Simulation summary

ScBe$_2$ (Fd-3m, no. 227) by r2SCAN -> volume per atom 13 Å^3/atom
RhH (Fm-3m), no spin by r2SCAN -> volume per atom 8 Å^3/atom
Ni2H (Pn-3m) by r2SCAN -> volume per atom 8 Å^3/atom
CsCuO2 (Cmcm) by r²SCAN+rVV10 -> volume per atom 20 Å^3/atom [observed: volume = 21.59 Å³/atom (diffraction)]
CsRb$_2$LuF$_6$ (P2$_1$, no. 4) by r2SCAN -> volume per atom 21 Å^3/atom
Sr2Hg2SeS3 (Pm) by HSE06 -> volume per atom 35 Å^3/atom
PaO2Br (Cmcm) by r²SCAN+rVV10 -> volume per atom 21 Å^3/atom
RbTaB$_6$O$_{12}$ (R-3c, no. 167) by r2SCAN -> volume per atom 12 Å^3/atom
ZrTi$_4$C$_2$N$_3$ (R-3m, no. 166) by PBEsol -> volume per atom 10 Å^3/atom
CuZn$_2$AlS$_4$ (Pmn2$_1$, no. 31) by r2SCAN -> volume per atom 19 Å^3/atom
HfPtSi (F-43m) by r2SCAN -> volume per atom 19 Å^3/atom [observed: HfPtSi (Pnma): volume = 15.91 Å³/atom (diffraction)]
trigonal In$_2$S$_3$ by r²SCAN+rVV10 -> volume per atom 23 Å^3/atom [observed: In2S3 (R-3c): volume = 21.83 Å³/atom (diffraction)]
MgPd$_5$In$_3$Si (R3m, no. 160) by PBEsol -> volume per atom 16 Å^3/atom
Ba$_3$Al$_4$Ge$_4$ (Immm, no. 71) by r2SCAN -> volume per atom 25 Å^3/atom
Bi$_2$GeTe$_4$ (R3m, no. 160) by r²SCAN+rVV10 -> volume per atom 33 Å^3/atom [observed: Bi2GeTe4 (R-3m): volume = 29.61 Å³/atom (diffraction)]
Cu$_4$MgS$_3$ (P-43m, no. 215) by HSE06 -> volume per atom 16 Å^3/atom
β-K$_2$CO$_3$ by r2SCAN -> volume per atom 16 Å^3/atom [observed: K2CO3 (P21/c): volume = 15.66 Å³/atom (diffraction)]
Li$_5$CuI$_6$ (P31m, no. 157) by r²SCAN+D4 -> volume per atom 32 Å^3/atom
YMgCd2 (Fm-3m) by r2SCAN -> volume per atom 23 Å^3/atom
SrCaTi$_2$O$_6$ (Ama2, no. 40) by HSE06 -> volume per atom 12 Å^3/atom
Ni2ZrAl (P63/mmc), no spin by r2SCAN -> volume per atom 14 Å^3/atom
Mg2BeCl6 (C2) by r²SCAN+rVV10 -> volume per atom 20 Å^3/atom
TlBiS$_2$ (R3m, no. 160) by optB86b-vdW -> volume per atom 27 Å^3/atom [observed: TlBiS2 (R-3m): volume = 26.59 Å³/atom (295 K, diffraction)]
GeH$_3$F (Cmc2$_1$, no. 36) by r²SCAN+rVV10 -> volume per atom 13 Å^3/atom